Calculated properties

Sr2Au4ZnAl3 (space group P-4m2, no. 115), Ag_{Au} center (site 2 of 3), 25% Ag doping by MGGAC → density of states within about 0.4 eV of the Fermi level 0.482 states/eV per atom
CuO (space group P42/mmc, no. 131), Cr_{Cu} center, 1/16 substitution by BEEF-vdW (remark: doubtful: it includes the strain energy of another functional's geometry) → substitution energy -2.00 eV
A-type Y2O3 (space group P-3m1, no. 164) by r2SCAN+D3(BJ) → computed band gap 4.71 eV [experimental value: Y2O3 (cubic, Ia-3): band gap = 5.6 eV]
HfZrRuCo (space group F-43m) by GGA-PBEsol → net moment 0.21 μB per atom
B2 Mo0.5W0.5 by rSCAN → density of states within about 0.4 eV of the Fermi level 0.490 states/eV per atom
BaIr2Sn2 (space group I4/mmm) by r²SCAN → volume 24.1 Å³ per atom
UCuPO (space group P4/nmm) by r²SCAN → density of states within about 0.4 eV of the Fermi level 0.456 states/eV per atom, spin polarisation near the Fermi level 86.89 %, largest spin moment on one atom 2.012 μB [experimental value: ordered moment = 2.42 μB (for U, 2 K, neutron powder diffraction)]
MoOCl3 (space group C2) by SCAN0 → computed gap between filled and empty levels 2.803 eV, largest spin moment on one atom 0.863 μB
Hf2TaSe6, Hf_{Ta}^{×} center in a sheet, supercell of 36 atoms by HSE → work function 4.95 eV
SrMgAu2Ge2 (space group P-3m1, no. 164), (11-20) facet, slab thickness = 11.1 Å by DFT-LDA (remark: doubtful) → density of states within about 0.2 eV of the Fermi level 0.447 states/eV per atom
Co2B (space group I4/mcm) by WC → density of states within about 0.4 eV of the Fermi level 1.050 states/eV per atom, spin polarisation near the Fermi level -49.27 %, largest spin moment on one atom 0.999 μB [experimental value: ordered moment = 0.76 μB (tetragonal I4/mcm, for Co, magnetization)]
Sr8Ag (space group I4/mmm, no. 139) by MACE-MPA-0 (machine-learned potential) → energy of formation 0.01 eV per atom
CrPd2O6, Va_{O}^{×} center (next to 1 Cr and 2 Pd) in a sheet, supercell of 27 atoms by GGA-PBEsol → net spin moment of the cell 6 μB, largest spin moment on one atom 1.801 μB
Au5Cu3 (space group Cmmm), neutral Au vacancy (site 2 of 3), 32-atom cell, Au-rich by GGA-PBEsol → defect formation energy 1.08 eV
Mn2Hg5, (100) film, about 10 Å thick, with Ag for the outermost Hg by r²SCAN → work function 4.23 eV
MnFe2F8 (space group I-42m) by GGA-PBEsol (remark: not the ground state) → net moment 1.29 μB per atom